First-principles data

| formula | symmetry | system | lab value | method | result |
|---|---|---|---|---|---|
| CaPtAl | P4/nmm | - | - | GGA-PBEsol | density of states within about 0.2 eV of the Fermi energy 0.512 states/eV per atom; orientationally averaged unscreened plasma frequency 5.244 eV; Drude ħω_p (ab-plane component) 6.090 eV; c-axis Drude plasma frequency 2.883 eV; direction-averaged ρλ 11.69 10⁻¹⁶ Ω m²; ab-plane ρ × λ 8.773 10⁻¹⁶ Ω m² |
| Sr2Mg2Ag2Si3Ge | C2 | - | - | r²SCAN | density of states within about 0.2 eV of the Fermi energy 0.217 states/eV per atom |
| rock-salt tantalum monoxide | - | - | - | DFT-LDA | density of states within about 0.4 eV of the Fermi energy 0.668 states/eV per atom |
| cubic stannic oxide | Pa-3 | - | SnO2 (P42/mnm): volume = 11.92 Å³/atom (diffraction) | PET-MAD-S 1.6 (machine-learned potential) | cell volume per atom 11 A^3/atom |
| ScIr2Al3 | P6/mmm | with the lattice vectors of YIr2Al3 | - | r²SCAN | ρλ figure of merit for c-axis transport 8.608 10⁻¹⁶ Ω m² |
| YTiSb | P4/nmm | - | - | GGA-PBEsol | lowest zone-center optical phonon frequency (negative if imaginary) 90.03 cm^-1; phonon resistivity ρph perpendicular to c at room temperature 32.72 μΩ-cm; phonon contribution to the c-axis resistivity at room temperature 128.4 μΩ-cm; EPC constant λ 0.302; electronic mean free path at room temperature 4.013 nm |
| tungsten diselenide (WSe2) | R3m | with the lattice vectors of WS2 | - | r2SCAN+rVV10 | mean nearest-neighbour distance 2.496 Å; ⟨dNN⟩ (Se site, 3-fold coordination) 2.496 Å |
| Rb2CaSnO4 | P2/m | - | - | r²SCAN | ε∞ (isotropic average) 3.472; directionally averaged long-wavelength refractive index 1.863 |